Calculated properties

1. PtRb2O2 (#71): SevenNet-l3i5 (machine-learned potential) (remark: without LO-TO splitting) highest zone-center phonon 421 cm⁻¹
2. AlTa2 (#189): EAM (force field) (remark: without LO-TO splitting) highest zone-center phonon 227 cm⁻¹
3. Cd3STe2 (#44), biaxial ε_∥ = -3%, (001) plane: PET-OMAD-S+D3(BJ) (machine-learned potential) (remark: without LO-TO splitting) highest zone-center phonon 282 cm⁻¹
4. CrMoV2 (#216): MACE-MPA-0 (machine-learned potential) (remark: without LO-TO splitting) highest zone-center phonon 292 cm⁻¹
5. CrCo2In (Fm-3m), on the lattice of TiCo2In: SevenNet-l3i5 (machine-learned potential) (remark: without LO-TO splitting) highest zone-center phonon 195 cm⁻¹
6. SnPtCa (#129): MACE-MPA-0 (machine-learned potential) (remark: without LO-TO splitting) highest zone-center phonon 172 cm⁻¹
7. TaAu (P4/nmm): PET-OMAD-S (machine-learned potential) (remark: without LO-TO splitting) highest zone-center phonon 176 cm⁻¹
8. SnMg4Se2Te3 (#160), biaxial ε_∥ = +2%, (0001) plane: PET-OMat-S (machine-learned potential) (remark: without LO-TO splitting) highest zone-center phonon 267 cm⁻¹
9. NbTiHfN3 (#107): DFT-HSE06 (remark: without LO-TO splitting) highest zone-center phonon 687 cm⁻¹
10. Ca3Cd2 (Immm): PET-OMAD-S (machine-learned potential) (remark: without LO-TO splitting) highest zone-center phonon 183 cm⁻¹
11. In2Al2NP3 (Pmm2), -1.5% uniaxial strain along [010]: DFT-r2SCAN (remark: without LO-TO splitting) highest zone-center phonon 653 cm⁻¹
12. Al2CuCo3 (#99), biaxial ε_∥ = +3%, (001) plane: MACE-MPA-0 (machine-learned potential) (remark: without LO-TO splitting) highest zone-center phonon 293 cm⁻¹
13. ordered SnSe0.5Te0.5 (#166): PET-OMat-S (machine-learned potential) (remark: without LO-TO splitting) highest zone-center phonon 148 cm⁻¹
14. 3R-WS2 (R3m): optB88-vdW (remark: without LO-TO splitting) highest zone-center phonon 424 cm⁻¹; vs expt.: WS2 (P63/mmc): highest zone-centre phonon 438 cm⁻¹ (at 300 K, by infrared reflectance, on a pressed pellet)
15. L12 Rh3V, +1.5% uniaxial strain parallel to [111]: DFT-PBEsol (remark: without LO-TO splitting) highest zone-center phonon 242 cm⁻¹
16. Cs4Mg2Pb2As3P (Fmm2): DFT-r2SCAN (remark: without LO-TO splitting) highest zone-center phonon 223 cm⁻¹
17. CuRuHfSi2 (#119), biaxial ε_∥ = +0.75%, (001) plane: DFT-PBEsol (remark: without LO-TO splitting) highest zone-center phonon 536 cm⁻¹
18. AgAuS4 (#13): DFT-r2SCAN (remark: without LO-TO splitting) highest zone-center phonon 481 cm⁻¹
19. AuPdZr2 (#225): DFT-PBEsol (remark: without LO-TO splitting) highest zone-center phonon 172 cm⁻¹
20. RhRuLaP2 (#119): DFT-HSE06 (remark: without LO-TO splitting) highest zone-center phonon 414 cm⁻¹
21. CuAg (#221): MACE-MPA-0 (machine-learned potential) (remark: without LO-TO splitting) highest zone-center phonon 172 cm⁻¹
22. Sc4CaSrO8 (#216), biaxial ε_∥ = +2.25%, (110) plane: rigid-ion Morse (force field) (remark: without LO-TO splitting) highest zone-center phonon 769 cm⁻¹
23. ZnCd5Se2Te4 (P3m1): PET-OMat-S (machine-learned potential) (remark: without LO-TO splitting) highest zone-center phonon 179 cm⁻¹
24. rutile GeO2, shear strain of +4.5% between the [001] and [100] directions: DFT-r2SCAN (remark: without LO-TO splitting) highest zone-center phonon 855 cm⁻¹; vs expt.: unstrained GeO2 (rutile, P42/mnm): highest zone-centre phonon 870 cm⁻¹ (single crystal, B2g, Raman)